Relaxed structures from a DFT study of interstitial Ti in HfSiO4 (I41/amd)

They can include metastable forms and reference structures, such as a clean host or a free molecule. Learned potentials proposed many of the starting structures, and made any amorphous part.

A periodic cell (Hf16O64Si16Ti, charge +4), relaxed in r2SCAN with forces of up to 0.41 eV/Å left:
97
Lattice="6.5812 -6.5812 5.9708 6.5812 6.5812 5.9708 -6.5812 -6.5812 5.9708" pbc="T T T"
Ti 1.472 0.266 1.598
O -1.206 -1.702 2.619
O 1.241 -1.375 2.657
Si -0.031 -1.622 3.729
Hf 3.429 1.709 3.789
O 3.328 -0.408 4.128
O 3.286 -2.844 4.152
O 0.07 -2.87 4.748
O -0.017 -0.443 4.854
Hf 0.043 -4.918 5.2
Si 3.293 -1.612 5.235
O -2.075 -4.879 5.543
O 4.488 -4.902 5.635
O 2.06 1.651 5.571
O 4.517 1.71 5.639
O 2.074 -4.921 5.662
O -4.617 -5.082 6.056
O 2.074 -1.627 6.304
O 4.512 -1.617 6.298
Hf 6.344 4.79 6.566
Si 3.294 -4.921 6.748
Si -3.119 -4.831 6.731
Hf 0.011 -1.666 6.734
Hf 6.585 -1.546 6.69
Si 3.263 1.668 6.682
O 6.396 -6.247 7.018
O -0.002 -3.715 7.098
O 6.585 0.486 7.078
O 6.671 2.887 7.141
O -0.022 -6.12 7.151
O 6.488 -3.602 7.244
O 3.275 -6.16 7.794
O -3.117 -6.129 7.794
O -3.138 -3.675 7.828
O 3.345 -3.713 7.841
O 3.262 0.455 7.766
O 3.266 2.877 7.772
Hf 3.279 -8.206 8.234
Si 0.037 -4.893 8.213
Hf 3.275 -1.627 8.203
Si 6.621 1.65 8.198
Hf -3.115 -8.36 8.297
O 1.237 -8.206 8.649
O 1.221 -1.653 8.613
O -1.218 -1.644 8.597
O 5.341 -1.501 8.6
O 7.81 -1.454 8.56
O -1.154 -8.252 8.681
Si 6.512 -4.157 8.73
O 7.901 -5.057 9.003
O -1.164 -4.913 9.311
O 1.245 -4.904 9.287
O 5.397 1.634 9.253
O 7.807 1.593 9.306
O 5.369 -5.062 9.372
Si 6.594 -1.54 9.61
Hf 3.352 1.661 9.584
Hf 3.285 -4.93 9.731
Si -0.006 -1.622 9.662
Hf 9.868 1.632 9.73
Si 0.066 -8.234 9.762
O 3.264 -9.469 10.127
O 3.315 -7.015 10.111
O 6.671 -3.142 10.114
O 9.777 -2.84 10.086
O 3.286 -0.363 10.141
O 9.854 -0.409 10.128
O 3.257 -2.818 10.177
O -0.026 -2.855 10.75
O -0.05 -0.415 10.738
O 0.046 -9.436 10.842
O 0.026 -6.989 10.782
O 6.558 -0.56 10.872
Hf -0.099 -11.486 11.196
Si 3.306 -8.231 11.19
Hf 0.045 -4.944 11.182
Si 3.292 -1.575 11.222
Si 9.756 -1.638 11.17
Hf 6.52 -5.073 11.369
O 2.086 -4.944 11.607
O 4.512 -4.891 11.666
O 4.538 -8.222 12.249
O 2.097 -8.231 12.275
O 4.516 -1.696 12.311
O 8.56 -1.677 12.257
O 10.971 -1.684 12.253
O 2.057 -1.395 12.355
Si 3.274 -4.931 12.707
Hf 6.591 -1.552 12.817
O 6.612 -3.692 13.069
O 6.605 -6.131 13.175
O 3.33 -6.126 13.789
O 3.217 -3.709 13.781
Hf 3.312 -8.168 14.151
Si 6.616 -4.875 14.228
O 7.812 -4.885 15.345
O 5.369 -4.841 15.27

A periodic cell (Hf16O64Si16Ti, charge +2, atomic moments summing to 1.8 μB), relaxed in r2SCAN with forces of up to 0.22 eV/Å left:
97
Lattice="6.5812 -6.5812 5.9708 6.5812 6.5812 5.9708 -6.5812 -6.5812 5.9708" pbc="T T T"
O -1.244 -1.728 2.645
O 1.198 -1.589 2.634
Si -0.036 -1.646 3.731
Hf 3.364 1.663 3.736
O 3.3 -0.444 4.107
O 3.303 -2.876 4.157
O 0.033 -2.865 4.792
O -0.034 -0.41 4.789
Hf 0.026 -4.944 5.193
Si 3.284 -1.639 5.225
O -2.061 -4.841 5.516
O 2.056 -4.952 5.641
O 4.458 -4.93 5.605
O 2.055 1.622 5.556
O 4.494 1.642 5.625
O -4.561 -5.082 5.941
O 2.063 -1.643 6.294
O 4.501 -1.627 6.298
Si 3.268 -4.943 6.721
Si -3.107 -4.848 6.707
Hf -0.005 -1.658 6.718
Hf 6.574 -1.634 6.716
Si 3.25 1.632 6.675
Hf 6.42 4.805 6.652
O -0.024 -6.156 7.117
O -0.018 -3.727 7.121
O 6.444 -3.693 7.108
O 6.59 0.409 7.112
O 6.602 2.822 7.104
O 6.229 -6.128 7.168
Ti -4.946 -6.499 7.441
O -2.959 -6.133 7.744
O 3.3 -6.156 7.803
O -3.164 -3.693 7.813
O 3.292 -3.729 7.799
O 3.253 0.424 7.767
O 3.242 2.845 7.762
Hf 3.263 -8.23 8.209
Si 0.007 -4.943 8.198
Si 6.388 -4.85 8.213
Hf 3.282 -1.659 8.201
Si 6.593 1.613 8.19
Hf -3.146 -8.356 8.271
O -1.159 -8.272 8.632
O 1.237 -8.217 8.619
O 5.346 -1.658 8.634
O 7.783 -1.672 8.611
O -1.224 -1.625 8.622
O 1.213 -1.646 8.627
O 7.85 -5.092 8.956
O 5.362 1.63 9.232
O -1.186 -4.934 9.312
O 1.219 -4.949 9.279
O 7.791 1.625 9.286
O 5.345 -4.844 9.407
Hf 3.325 1.635 9.61
Si 0.05 -8.242 9.714
Hf 3.251 -4.945 9.725
Si 6.573 -1.668 9.7
Si -0.007 -1.639 9.695
Hf 9.851 1.614 9.712
O 3.233 -9.48 10.12
O 3.297 -7.028 10.114
O 3.25 -2.867 10.124
O 9.822 -2.877 10.106
O 3.31 -0.412 10.133
O 9.847 -0.443 10.113
O 0.033 -9.458 10.784
O 0.01 -7.024 10.779
O -0.035 -2.877 10.762
O 6.626 -2.9 10.771
O -0.019 -0.444 10.814
O 6.56 -0.448 10.778
Hf -0.095 -11.496 11.18
Si 3.284 -8.248 11.19
Hf 0.005 -4.969 11.177
Si 3.316 -1.651 11.187
Si 9.806 -1.661 11.177
Hf 6.524 -4.945 11.289
O 2.063 -4.954 11.604
O 4.491 -4.95 11.659
O 2.075 -8.254 12.28
O 4.513 -8.24 12.256
O 4.521 -1.729 12.275
O 11.014 -1.692 12.26
O 2.079 -1.602 12.281
O 8.618 -1.636 12.271
Si 3.26 -4.966 12.701
Hf 6.593 -1.648 12.684
O 6.6 -6.157 13.124
O 6.61 -3.735 13.129
O 3.263 -6.172 13.778
O 3.253 -3.758 13.788
Hf 3.284 -8.214 14.173
Si 6.602 -4.949 14.217
O 7.798 -4.959 15.333
O 5.359 -4.941 15.266

A periodic cell (Hf16O64Si16Ti), relaxed in r2SCAN with forces of up to 0.28 eV/Å left:
97
Lattice="6.5812 -6.5812 5.9708 6.5812 6.5812 5.9708 -6.5812 -6.5812 5.9708" pbc="T T T"
Ti 1.573 -0.083 2.244
O 1.258 -2.158 2.507
O -1.175 -1.658 2.65
Si 0.129 -1.507 3.705
Hf 3.316 1.664 3.721
O 3.114 -0.479 4.028
O 3.37 -2.906 4.175
O 0.084 -2.783 4.806
O -0.207 -0.403 4.966
Hf 0.03 -4.856 5.181
Si 3.256 -1.648 5.196
O 4.511 -4.963 5.647
O -2.038 -4.862 5.59
O 2.084 -4.936 5.631
O 2.048 1.622 5.613
O 4.47 1.571 5.603
O -4.497 -4.97 5.718
O 2.066 -1.625 6.298
O 4.493 -1.557 6.252
Si -3.198 -4.904 6.698
Si 3.291 -4.93 6.722
Hf -0.033 -1.617 6.706
Hf 6.57 -1.612 6.693
Si 3.264 1.635 6.699
Hf 6.552 4.828 6.731
O 6.46 2.774 7.044
O -0.005 -6.13 7.118
O 0.006 -3.705 7.116
O 6.479 -3.665 7.092
O 6.581 0.4 7.138
O 6.455 -6.097 7.192
O -3.041 -6.145 7.77
O 3.298 -6.132 7.815
O -3.28 -3.732 7.812
O 3.287 -3.697 7.785
O 3.267 0.441 7.801
O 3.289 2.863 7.764
Hf -3.165 -8.423 8.188
Hf 3.353 -8.216 8.219
Si 0 -4.917 8.195
Si 6.412 -4.797 8.221
Hf 3.271 -1.626 8.2
Si 6.573 1.633 8.193
O -1.129 -8.229 8.615
O 1.284 -8.208 8.625
O 5.342 -1.651 8.625
O 7.78 -1.659 8.616
O -1.224 -1.646 8.65
O 1.219 -1.605 8.623
O 7.739 -4.843 9.204
O -1.195 -4.884 9.301
O 1.214 -4.934 9.275
O 5.287 -4.825 9.345
O 7.805 1.643 9.258
O 5.369 1.665 9.275
Si 0.071 -8.224 9.694
Hf 3.241 -4.924 9.735
Si 0.01 -1.622 9.709
Si 6.569 -1.629 9.703
Hf 9.873 1.611 9.705
Hf 3.308 1.663 9.678
O 3.294 -9.444 10.107
O 3.312 -7.003 10.14
O 9.858 -2.862 10.126
O 3.195 -2.838 10.147
O 3.335 -0.398 10.118
O 9.868 -0.436 10.121
O 0.031 -9.439 10.771
O 0.023 -7.003 10.765
O 0.047 -2.859 10.769
O 6.596 -2.848 10.784
O 0.01 -0.414 10.799
O 6.578 -0.401 10.77
Hf -0.007 -11.503 11.185
Si 3.291 -8.237 11.2
Hf -0.021 -4.945 11.178
Si 3.294 -1.603 11.203
Si 9.862 -1.646 11.2
Hf 6.53 -4.925 11.269
O 2.045 -4.966 11.624
O 4.478 -4.948 11.622
O 4.535 -1.728 12.247
O 4.47 -8.298 12.315
O 2.054 -8.246 12.258
O 11.074 -1.653 12.274
O 8.654 -1.627 12.275
O 2.104 -1.448 12.328
Si 3.271 -5.024 12.688
Hf 6.612 -1.614 12.679
O 6.59 -3.703 13.117
O 6.584 -6.125 13.158
O 3.276 -6.231 13.761
O 3.34 -3.847 13.781
Hf 3.278 -8.253 14.188
Si 6.592 -4.905 14.213
O 5.376 -4.928 15.29
O 7.809 -4.899 15.292

A periodic cell (Hf16O64Si16Ti, atomic moments summing to 1.6 μB), relaxed in r2SCAN with forces of up to 0.33 eV/Å left:
97
Lattice="6.5812 -6.5812 5.9708 6.5812 6.5812 5.9708 -6.5812 -6.5812 5.9708" pbc="T T T"
Ti 1.592 -0.103 2.312
O -1.232 -1.704 2.644
O 1.25 -2.089 2.697
Si 0.006 -1.639 3.719
Hf 3.336 1.691 3.729
O 3.133 -0.464 4.049
O 3.405 -2.898 4.174
O -0.046 -2.844 4.838
O -0.033 -0.437 4.865
Hf 0.008 -4.908 5.207
Si 3.269 -1.646 5.2
O -2.052 -4.87 5.584
O 2.074 -4.922 5.636
O 4.501 -4.949 5.631
O 2.062 1.631 5.616
O 4.489 1.597 5.623
O -4.496 -4.942 5.671
O 2.065 -1.663 6.288
O 4.495 -1.55 6.266
Si -3.223 -4.896 6.693
Si 3.291 -4.923 6.717
Hf -0.018 -1.642 6.714
Hf 6.572 -1.616 6.701
Si 3.272 1.636 6.706
Hf 6.53 4.887 6.743
O -0.005 -6.139 7.122
O 6.469 -6.073 7.099
O 0.006 -3.713 7.133
O 6.502 -3.663 7.104
O 6.587 0.413 7.135
O 6.516 2.81 7.076
O -3.016 -6.115 7.765
O 3.297 -6.134 7.802
O -3.282 -3.707 7.797
O 3.299 -3.699 7.791
O 3.264 0.434 7.799
O 3.282 2.863 7.771
Hf -3.142 -8.392 8.203
Hf 3.307 -8.217 8.203
Si 0.007 -4.928 8.205
Si 6.458 -4.835 8.205
Hf 3.272 -1.631 8.209
Si 6.576 1.637 8.199
O -1.124 -8.212 8.613
O 1.271 -8.211 8.622
O -1.222 -1.648 8.64
O 1.212 -1.617 8.613
O 5.338 -1.649 8.63
O 7.78 -1.646 8.618
O 7.769 -4.804 9.229
O -1.181 -4.884 9.316
O 1.226 -4.945 9.277
O 5.314 -4.863 9.327
O 5.36 1.646 9.269
O 7.793 1.641 9.28
Si 0.067 -8.215 9.702
Hf 3.259 -4.926 9.719
Si 0.007 -1.632 9.706
Si 6.566 -1.639 9.7
Hf 9.866 1.625 9.703
Hf 3.295 1.661 9.691
O 3.28 -9.439 10.108
O 3.309 -7.003 10.122
O 9.865 -2.843 10.12
O 3.301 -0.408 10.13
O 9.857 -0.422 10.116
O 3.194 -2.845 10.155
O 0.026 -9.43 10.772
O 0.027 -6.998 10.773
O 0.048 -2.857 10.777
O 6.593 -2.857 10.781
O 0.007 -0.421 10.787
O 6.567 -0.419 10.776
Hf -0.013 -11.5 11.172
Si 3.288 -8.227 11.194
Hf -0.001 -4.932 11.192
Hf 6.556 -4.923 11.227
Si 3.273 -1.613 11.218
Si 9.855 -1.631 11.194
O 2.065 -4.969 11.611
O 4.498 -4.961 11.616
O 4.528 -1.725 12.248
O 2.061 -8.234 12.262
O 4.489 -8.24 12.289
O 8.643 -1.63 12.267
O 11.063 -1.634 12.269
O 2.092 -1.484 12.369
Si 3.282 -5.009 12.682
Hf 6.599 -1.627 12.678
O 6.576 -6.138 13.112
O 6.588 -3.713 13.102
O 3.28 -6.211 13.761
O 3.302 -3.822 13.77
Hf 3.278 -8.235 14.181
Si 6.584 -4.926 14.188
O 5.365 -4.939 15.262
O 7.799 -4.918 15.267

A periodic cell (Hf16O64Si16Ti, charge -2), relaxed in r2SCAN with forces of up to 0.41 eV/Å left:
97
Lattice="6.5812 -6.5812 5.9708 6.5812 6.5812 5.9708 -6.5812 -6.5812 5.9708" pbc="T T T"
Ti 1.682 -0.036 2.236
O 1.287 -2.098 2.518
O -1.196 -1.687 2.619
Si 0.103 -1.413 3.661
Hf 3.344 1.662 3.709
O 3.082 -0.479 4.096
O 3.373 -2.904 4.176
O 0.045 -2.754 4.78
O -0.234 -0.407 4.995
Hf -0.099 -4.838 5.221
Si 3.246 -1.663 5.216
O -4.53 -4.7 5.449
O 2.031 -4.924 5.644
O 4.467 -4.945 5.62
O 4.491 1.568 5.624
O -2.182 -4.983 5.667
O 2.052 1.621 5.672
O 2.06 -1.661 6.316
O 4.489 -1.576 6.267
Si 3.263 -4.924 6.709
Hf 6.568 -1.662 6.714
Hf -0.047 -1.624 6.688
Si 3.282 1.629 6.718
Hf 6.563 4.88 6.736
Si -3.522 -5.042 6.781
O 6.427 -6.152 7.051
O -0.03 -3.712 7.109
O 6.512 -3.711 7.123
O 6.47 2.783 7.064
O 0.001 -6.142 7.15
O 6.565 0.39 7.157
O 3.299 -6.134 7.798
O -3.251 -3.744 7.824
O 3.293 -3.698 7.784
O 3.285 0.427 7.804
O 3.31 2.867 7.765
O -2.836 -6.224 7.932
Hf -3.136 -8.383 8.208
Hf 3.368 -8.22 8.208
Si 0.01 -4.913 8.208
Si 6.574 -4.934 8.209
Hf 3.267 -1.624 8.21
Si 6.557 1.634 8.208
O -1.096 -8.276 8.617
O 1.302 -8.218 8.642
O 7.778 -1.654 8.619
O 1.217 -1.643 8.611
O 5.34 -1.648 8.633
O -1.225 -1.667 8.65
O 1.254 -4.922 9.258
O 5.354 -4.869 9.295
O 7.785 1.644 9.267
O 5.355 1.674 9.305
O -1.137 -4.824 9.353
O 7.798 -4.78 9.361
Si 0.085 -8.225 9.707
Hf 3.305 -4.923 9.707
Si 0.015 -1.639 9.697
Si 6.568 -1.619 9.707
Hf 9.838 1.615 9.7
Hf 3.267 1.69 9.729
O 3.355 -9.396 10.067
O 3.319 -6.983 10.145
O 9.874 -2.853 10.132
O 3.22 -2.844 10.149
O 3.303 -0.414 10.101
O 9.851 -0.428 10.117
O 0.023 -0.407 10.742
O -0.005 -9.426 10.789
O 0.029 -6.998 10.768
O 0.076 -2.846 10.79
O 6.59 -2.824 10.794
O 6.568 -0.387 10.772
Hf -0.013 -11.506 11.162
Si 3.294 -8.232 11.192
Hf 0.002 -4.936 11.196
Hf 6.568 -4.922 11.224
Si 3.306 -1.602 11.201
Si 9.861 -1.637 11.193
O 2.061 -4.967 11.619
O 4.489 -4.933 11.6
O 2.046 -8.256 12.24
O 4.548 -1.727 12.24
O 4.459 -8.293 12.318
O 8.654 -1.626 12.27
O 11.078 -1.649 12.253
O 2.122 -1.439 12.321
Si 3.288 -5.023 12.681
Hf 6.61 -1.614 12.682
O 6.543 -6.14 13.148
O 6.563 -3.703 13.088
O 3.281 -6.24 13.744
O 3.337 -3.84 13.769
Hf 3.281 -8.305 14.177
Si 6.552 -4.908 14.178
O 7.784 -4.897 15.209
O 5.346 -4.918 15.269

A periodic cell (Hf16O64Si16Ti, charge -4), relaxed in r2SCAN with forces of up to 0.24 eV/Å left:
97
Lattice="6.5812 -6.5812 5.9708 6.5812 6.5812 5.9708 -6.5812 -6.5812 5.9708" pbc="T T T"
Ti 1.685 1.28 1.553
O 1.14 -1.885 2.7
O -1.289 -1.686 2.697
Si -0.061 -1.703 3.744
Hf 3.132 1.614 3.755
O 3.281 -2.845 4.137
O 3.267 -0.425 4.145
O -0.021 -0.458 4.776
O -0.028 -2.883 4.852
Hf 0.201 -4.936 5.239
Si 3.291 -1.644 5.21
O 4.526 -4.947 5.388
O -4.538 -4.99 5.499
O -1.962 -4.857 5.513
O 2.221 -4.936 5.633
O 2.091 1.632 5.718
O 4.604 1.598 5.898
O 4.509 -1.676 6.293
O 2.082 -1.56 6.284
Hf 6.586 -1.657 6.7
Hf 0.04 -1.649 6.704
Si 3.524 -4.903 6.774
Si 3.296 1.639 6.801
Hf 6.644 4.965 6.763
O 0.183 -6.155 7.106
Si -2.191 -4.812 7.114
O 6.594 -3.78 7.08
O 0.336 -3.62 7.143
O 6.64 2.846 7.138
O 6.36 -6.201 7.235
O 6.663 0.375 7.185
O -2.944 -6.156 7.662
O 3.091 -6.185 7.817
Si 5.525 -4.884 7.794
O -3.318 -3.742 7.769
O 3.024 -3.641 7.791
O 3.248 2.88 7.841
O 3.252 0.411 7.863
Hf 3.258 -8.216 8.209
Hf -3.402 -8.107 8.17
Si -0.211 -4.858 8.166
Hf 3.258 -1.654 8.221
Si 6.594 1.635 8.21
O -1.222 -8.15 8.605
O 1.206 -8.244 8.632
O -1.208 -1.682 8.628
O 5.368 -1.696 8.601
O 7.798 -1.692 8.616
O 1.218 -1.553 8.657
O 5.363 1.643 9.236
O 1.09 -4.928 9.294
O 7.808 1.635 9.31
O 5.233 -4.9 9.391
O 7.716 -4.823 9.42
O -1.22 -4.921 9.545
Si -0.024 -8.189 9.683
Hf 3.099 -4.947 9.703
Si 6.579 -1.654 9.688
Si 0.001 -1.637 9.721
Hf 9.904 1.673 9.678
Hf 3.297 1.639 9.786
O 3.262 -9.436 10.133
O 3.295 -2.885 10.094
O 9.885 -2.852 10.118
O 3.341 -0.465 10.134
O 9.865 -0.448 10.085
O 3.258 -7.011 10.162
O -0.018 -9.425 10.737
O 6.606 -0.41 10.732
O 0.018 -7.03 10.822
O 0.018 -2.83 10.809
O 6.553 -2.825 10.79
O 0 -0.411 10.78
Hf 0.088 -11.496 11.034
Hf 6.58 -4.916 11.097
Si 3.285 -8.243 11.215
Hf -0.043 -4.921 11.22
Si 3.337 -1.692 11.186
Si 9.885 -1.642 11.197
O 2.066 -4.95 11.601
O 4.504 -4.932 11.652
O 2.108 -1.78 12.217
O 4.553 -1.68 12.239
O 2.07 -8.257 12.292
O 4.509 -8.268 12.288
O 8.653 -1.676 12.25
O 11.086 -1.606 12.286
Si 3.283 -4.929 12.693
Hf 6.587 -1.609 12.684
O 6.596 -6.169 13.049
O 6.608 -3.687 13.051
O 3.259 -6.181 13.74
O 3.239 -3.72 13.765
Si 6.593 -4.926 14.074
Hf 3.288 -8.235 14.208
O 5.361 -4.941 15.105
O 7.794 -4.921 15.164

A periodic cell (Hf16O64Si16Ti, charge -4, atomic moments summing to 1.6 μB), relaxed in r2SCAN with forces of up to 0.18 eV/Å left:
97
Lattice="6.5812 -6.5812 5.9708 6.5812 6.5812 5.9708 -6.5812 -6.5812 5.9708" pbc="T T T"
Ti 1.652 1.39 1.512
O -1.263 -1.699 2.672
O 1.18 -1.687 2.654
Si -0.032 -1.664 3.72
Hf 3.094 1.607 3.729
O 3.284 -2.842 4.127
O 3.296 -0.437 4.143
O 0.037 -2.873 4.799
O -0.052 -0.456 4.79
Hf 0.204 -4.932 5.225
Si 3.298 -1.646 5.218
O 4.531 -4.954 5.39
O -4.467 -4.923 5.459
O -1.935 -4.871 5.511
O 2.223 -4.931 5.638
O 2.097 1.629 5.715
O 4.615 1.615 5.912
O 4.511 -1.688 6.299
O 2.082 -1.57 6.281
Hf 0.035 -1.651 6.694
Hf 6.587 -1.661 6.707
Hf 6.592 4.954 6.73
Si 3.53 -4.905 6.777
Si 3.296 1.637 6.798
O 0.194 -6.179 7.109
Si -2.202 -4.867 7.107
O 6.572 -3.761 7.117
O 0.281 -3.639 7.122
O 6.668 0.379 7.179
O 6.662 2.863 7.151
O 6.347 -6.218 7.276
O -3.028 -6.189 7.659
O -3.276 -3.736 7.745
O 3.097 -6.193 7.812
Si 5.516 -4.89 7.813
O 3.023 -3.645 7.807
O 3.247 2.88 7.838
O 3.255 0.404 7.853
Hf -3.309 -8.188 8.2
Hf 3.264 -8.219 8.213
Si -0.233 -4.892 8.164
Hf 3.255 -1.651 8.236
Si 6.605 1.637 8.207
O 1.217 -8.256 8.636
O -1.206 -8.184 8.621
O -1.217 -1.692 8.627
O 5.358 -1.686 8.61
O 7.794 -1.697 8.613
O 1.211 -1.562 8.648
O 5.382 1.644 9.236
O 1.077 -4.932 9.287
O 7.824 1.641 9.301
O 5.207 -4.871 9.405
O -1.236 -4.936 9.55
O 7.676 -4.867 9.452
Si -0.001 -8.212 9.698
Hf 3.087 -4.934 9.71
Si 6.576 -1.651 9.687
Si -0.005 -1.643 9.71
Hf 9.917 1.645 9.69
Hf 3.301 1.653 9.776
O 3.301 -9.413 10.114
O 3.245 -2.871 10.136
O 9.865 -2.869 10.107
O 3.348 -0.456 10.135
O 9.859 -0.463 10.084
O 3.254 -6.997 10.158
O 6.618 -0.408 10.73
O -0.003 -9.438 10.758
O 0.021 -7.038 10.82
O 0.021 -2.832 10.807
O 6.545 -2.816 10.795
O -0.011 -0.423 10.777
Hf 0.146 -11.519 11.083
Hf 6.569 -4.918 11.11
Si 3.294 -8.233 11.208
Hf -0.048 -4.931 11.216
Si 3.316 -1.659 11.21
Si 9.87 -1.662 11.185
O 2.053 -4.943 11.609
O 4.489 -4.938 11.658
O 8.651 -1.688 12.249
O 2.077 -8.262 12.284
O 4.516 -8.257 12.279
O 2.102 -1.661 12.277
O 4.544 -1.684 12.26
O 11.075 -1.632 12.269
Si 3.274 -4.939 12.695
Hf 6.601 -1.622 12.675
O 6.598 -6.177 13.052
O 6.605 -3.69 13.059
O 3.242 -6.188 13.74
O 3.241 -3.718 13.76
Si 6.583 -4.935 14.082
Hf 3.288 -8.245 14.194
O 5.332 -4.953 15.08
O 7.787 -4.931 15.161

A periodic cell (Hf16O64Si16Ti, charge -3, atomic moments summing to 0.8 μB), relaxed in r2SCAN with forces of up to 0.30 eV/Å left:
97
Lattice="6.5812 -6.5812 5.9708 6.5812 6.5812 5.9708 -6.5812 -6.5812 5.9708" pbc="T T T"
Ti 1.652 1.641 1.513
O -1.231 -1.642 2.65
O 1.213 -1.607 2.639
Si -0.005 -1.64 3.713
Hf 3.13 1.642 3.764
O 3.276 -2.838 4.115
O 3.3 -0.432 4.15
O 0.043 -2.872 4.77
O -0.029 -0.455 4.805
Hf 0.197 -4.94 5.23
Si 3.293 -1.646 5.22
O 4.512 -4.938 5.39
O -4.511 -4.939 5.481
O -1.957 -4.937 5.527
O 2.215 -4.94 5.638
O 2.095 1.64 5.724
O 4.601 1.642 5.885
O 4.506 -1.683 6.3
O 2.081 -1.591 6.287
Hf 0.033 -1.662 6.695
Hf 6.578 -1.652 6.71
Hf 6.579 4.936 6.709
Si 3.517 -4.939 6.777
Si 3.3 1.641 6.804
O 0.225 -6.211 7.11
O 6.48 -6.163 7.136
Si -2.226 -4.938 7.122
O 0.226 -3.668 7.109
O 6.486 -3.715 7.136
O 6.649 0.4 7.167
O 6.652 2.883 7.169
O -3.183 -6.174 7.757
O 3.064 -6.214 7.813
Si 5.524 -4.936 7.8
O -3.187 -3.706 7.759
O 3.06 -3.666 7.813
O 3.263 0.406 7.854
O 3.262 2.875 7.854
Hf -3.284 -8.226 8.212
Hf 3.258 -8.222 8.23
Si -0.229 -4.939 8.158
Hf 3.258 -1.659 8.231
Si 6.596 1.641 8.214
O 1.21 -8.284 8.634
O -1.214 -8.185 8.622
O -1.214 -1.697 8.623
O 5.349 -1.659 8.62
O 7.795 -1.686 8.611
O 1.21 -1.595 8.635
O 1.079 -4.941 9.285
O 5.375 1.642 9.251
O 7.819 1.639 9.297
O 5.235 -4.939 9.395
O 7.732 -4.937 9.45
O -1.222 -4.934 9.549
Si -0.002 -8.222 9.7
Hf 3.091 -4.94 9.701
Si -0.001 -1.657 9.701
Si 6.575 -1.657 9.683
Hf 9.906 1.641 9.692
Hf 3.293 1.641 9.789
O 3.314 -9.427 10.127
O 9.88 -2.865 10.12
O 3.317 -0.452 10.127
O 9.86 -0.459 10.087
O 3.251 -7.008 10.151
O 3.249 -2.872 10.152
O 6.621 -0.426 10.741
O -0.014 -9.445 10.76
O 0.02 -7.04 10.814
O 0.022 -2.839 10.815
O 6.553 -2.843 10.774
O -0.016 -0.433 10.759
Hf 0.113 -11.521 11.082
Hf 6.572 -4.938 11.112
Si 3.297 -8.236 11.212
Hf -0.037 -4.939 11.211
Si 9.875 -1.652 11.191
Si 3.298 -1.644 11.212
O 2.056 -4.942 11.608
O 4.498 -4.94 11.644
O 2.08 -8.258 12.287
O 4.526 -8.235 12.271
O 8.663 -1.708 12.258
O 2.08 -1.619 12.286
O 4.525 -1.648 12.272
O 11.087 -1.618 12.272
Si 3.282 -4.94 12.685
Hf 6.614 -1.636 12.664
O 6.597 -3.703 13.05
O 6.596 -6.178 13.051
O 3.249 -6.174 13.743
O 3.246 -3.706 13.742
Si 6.581 -4.94 14.088
Hf 3.297 -8.234 14.185
O 5.327 -4.937 15.086
O 7.789 -4.939 15.164

A periodic cell (Hf16O64Si16Ti, charge -3, atomic moments summing to 2.5 μB), relaxed in r2SCAN with forces of up to 0.24 eV/Å left:
97
Lattice="6.5812 -6.5812 5.9708 6.5812 6.5812 5.9708 -6.5812 -6.5812 5.9708" pbc="T T T"
Ti 1.651 1.64 1.498
O -1.232 -1.633 2.645
O 1.209 -1.63 2.637
Si -0.009 -1.648 3.71
Hf 3.23 1.64 3.943
O 3.275 -2.844 4.114
O 3.313 -0.437 4.184
O 0.033 -2.877 4.77
O -0.026 -0.463 4.797
Hf 0.178 -4.939 5.225
Si 3.293 -1.667 5.232
O 4.51 -4.941 5.38
O -4.589 -4.937 5.451
O -1.988 -4.94 5.55
O 2.213 -4.94 5.626
O 2.08 1.642 5.779
O 4.519 1.641 5.793
O 4.503 -1.705 6.308
O 2.079 -1.595 6.293
Hf 0.028 -1.666 6.685
Hf 6.578 -1.664 6.708
Hf 6.579 4.949 6.71
Si 3.506 -4.939 6.773
Si 3.295 1.641 6.842
O 0.24 -6.208 7.107
O 6.481 -6.159 7.122
O 0.241 -3.67 7.109
O 6.484 -3.72 7.12
Si -2.223 -4.939 7.154
O 6.602 0.413 7.154
O 6.601 2.871 7.154
O -3.179 -6.161 7.799
O 3.058 -6.208 7.815
Si 5.522 -4.938 7.77
O -3.182 -3.718 7.801
O 3.056 -3.672 7.816
O 3.299 0.401 7.864
O 3.3 2.882 7.863
Hf -3.289 -8.213 8.218
Hf 3.262 -8.213 8.24
Si -0.209 -4.939 8.152
Hf 3.261 -1.667 8.238
Si 6.578 1.641 8.218
O 1.212 -8.283 8.632
O -1.211 -8.17 8.615
O -1.212 -1.709 8.617
O 5.35 -1.665 8.616
O 7.791 -1.667 8.607
O 1.211 -1.593 8.632
O 1.081 -4.94 9.298
O 5.381 1.641 9.28
O 7.817 1.64 9.282
O 5.279 -4.938 9.373
O -1.218 -4.938 9.543
O 7.87 -4.943 9.481
Si -0.003 -8.211 9.692
Hf 3.116 -4.94 9.701
Si -0.003 -1.666 9.693
Si 6.573 -1.65 9.681
Hf 9.891 1.643 9.679
Hf 3.279 1.642 9.822
O 3.313 -9.418 10.129
O 3.314 -0.462 10.13
O 9.856 -0.456 10.084
O 3.254 -7.003 10.155
O 3.254 -2.876 10.154
O 9.892 -2.861 10.153
O -0.027 -9.441 10.74
O -0.026 -0.437 10.742
O 6.614 -0.421 10.741
O 0.017 -7.035 10.812
O 0.019 -2.842 10.813
O 6.557 -2.836 10.768
Hf 0.054 -11.52 10.976
Hf 6.591 -4.94 11.076
Si 3.297 -8.232 11.216
Hf -0.018 -4.939 11.216
Si 3.297 -1.648 11.216
Si 9.874 -1.632 11.202
O 2.053 -4.938 11.615
O 4.488 -4.939 11.613
O 2.078 -8.253 12.288
O 4.521 -8.245 12.279
O 8.661 -1.703 12.265
O 2.079 -1.628 12.289
O 4.521 -1.636 12.278
O 11.084 -1.594 12.278
Si 3.292 -4.94 12.678
Hf 6.608 -1.632 12.658
O 6.573 -6.181 13.033
O 6.574 -3.698 13.033
O 3.271 -6.168 13.742
O 3.27 -3.712 13.743
Si 6.578 -4.939 14.052
Hf 3.292 -8.246 14.185
O 5.357 -4.94 15.104
O 7.793 -4.939 15.118
